DFT results

tetragonal Hf$_{3}$TaN$_{4}$ (P4/mmm) by MACE-MPA-0 (machine-learned potential) => volume 11 Å³/atom
trigonal Cd$_{2}$OS (P3m1), at 1 GPa by HSE06 => volume 20 Å³/atom
InGa2AlP2As2 (Cm) by PBEsol => volume 23 Å³/atom
CsGaSe2 (C2/c) by LDA => volume 32 Å³/atom
monoclinic Mg$_{2}$Cd$_{2}$Te$_{3}$S (Pm) by PBEsol => volume 33 Å³/atom
cubic diamond (carbon), -1.5% biaxial strain in the (110) plane by LCBOP (force field) => volume 6 Å³/atom [measured: unstrained C (Fd-3m): volume = 5.67 Å³/atom (diffraction)]
MnPtCu2 (I4/mmm), +4.5% uniaxial strain along [110] by PBEsol => volume 13 Å³/atom
tetragonal sodium gallate (I$\bar{4}$2d) by LDA => volume 13 Å³/atom [measured: NaGaO2 (Pna21): volume = 13.12 Å³/atom (diffraction)]
hexagonal CaAgP (P6$_{3}$/mmc) by TM => volume 20 Å³/atom [measured: CaAgP (P-62m): volume = 19.93 Å³/atom (diffraction)]
orthorhombic Cs$_{3}$H$_{2}$F (Immm), +1.5% biaxial strain in the (001) plane by PBEsol => volume 29 Å³/atom
cubic BTaO$_{4}$ (F$\bar{4}$3m) by vdW-DF3-opt1 => volume 18 Å³/atom [measured: BTaO4 (I41/amd): volume = 8.82 Å³/atom (diffraction)]
PdNiGe (P4/nmm), +0.75% biaxial strain in the (110) plane by r2SCAN => volume 14 Å³/atom